In experiments on AgInO2 (R-3m), the volume is 14.63 Å³/atom (diffraction). With BEEF-vdW, we obtain for delafossite AgInO2 [R-3m] an average volume per atom of 15.6 Å³ per atom.
Measurements on ReB2 (P63/mmc) find a volume of 9.08 Å³/atom (diffraction). With HSEsol, we obtain for hexagonal ReB2 [P63/mmc] an average volume per atom of 8.9 Å³ per atom.
Measurements on Ce3Al (P63/mmc) find a volume of 29.27 Å³/atom (diffraction). Calculations on hexagonal Ce3Al with DFT (r2SCAN) yield an average volume per atom of 26.4 Å³ per atom.
With LAK, we obtain for hexagonal Sc2Al [P63/mmc, #194] an average volume per atom of 21.6 Å³ per atom.
Experimentally, UB4 (P4/mbm) has a volume of 9.97 Å³/atom (diffraction). Calculations on tetragonal uranium tetraboride [P4/mbm, #127] with DFT-LDA yield an average volume per atom of 9.3 Å³ per atom.
Calculations on orthorhombic Ba4Ru3O10 [Cmce, #64] with r2SCAN+D3 yield an average volume per atom of 14.6 Å³ per atom.
As measured, Zn3P2 (P42/nmc) has a volume of 18.59 Å³/atom (diffraction). With PET-MAD (a learned potential that was trained on r2SCAN), at its own relaxed structure and not DFT's, we obtain for tetragonal trizinc diphosphide an average volume per atom of 18.2 Å³ per atom.
Experiment gives Cu2CoSnS4 (I-42m) a volume of 19.63 Å³/atom (diffraction). With OFR2, we obtain for tetragonal copper cobalt tin sulphide [I-42m, #121] an average volume per atom of 19.0 Å³ per atom.
Experiment gives Rb3Nb2AsSe11 (Cc) a volume of 29.12 Å³/atom (diffraction). Calculations on monoclinic Rb3Nb2AsSe11 [Cc, #9] with BLYP (remark: it relaxed far from the starting structure) yield an average volume per atom of 35.9 Å³ per atom.
Experimentally, Co2MnSn (Fm-3m) has a volume of 13.57 Å³/atom (diffraction). With vdW-DF2, we obtain for Co2MnSn [Fm-3m] an average volume per atom of 14.4 Å³ per atom.
As measured, Cu3CdTi4O12 (Im-3) has a volume of 10.09 Å³/atom (diffraction). Calculations on Cu3CdTi4O12 [Im-3] with PBE+D3 yield an average volume per atom of 10.1 Å³ per atom.
When Cr3C2 (Pnma) is measured, the volume is 9.02 Å³/atom (diffraction). Calculations on orthorhombic trichromium dicarbide with vdW-DF3-opt2 yield an average volume per atom of 8.6 Å³ per atom.
When Sb (R-3m) is measured, the volume is 30.20 Å³/atom (diffraction). Calculations on rhombohedral Sb [R-3m] with r2SCAN+rVV10 yield an average volume per atom of 30.7 Å³ per atom.
Experiment gives PbTe (Fm-3m) a volume of 29.18 Å³/atom (diffraction). Calculations on rock-salt lead monotelluride with r2SCAN-L yield an average volume per atom of 35.2 Å³ per atom.
In the lab, LaOs2 (Fd-3m) shows a volume of 19.29 Å³/atom (diffraction). With MS2, we obtain for hexagonal LaOs2 [P63/mmc, #194] an average volume per atom of 18.6 Å³ per atom.
In the lab, FePt (P4/mmm) shows a volume of 13.70 Å³/atom (diffraction). Calculations on fct iron platinum with r2SCAN0 yield an average volume per atom of 14.3 Å³ per atom.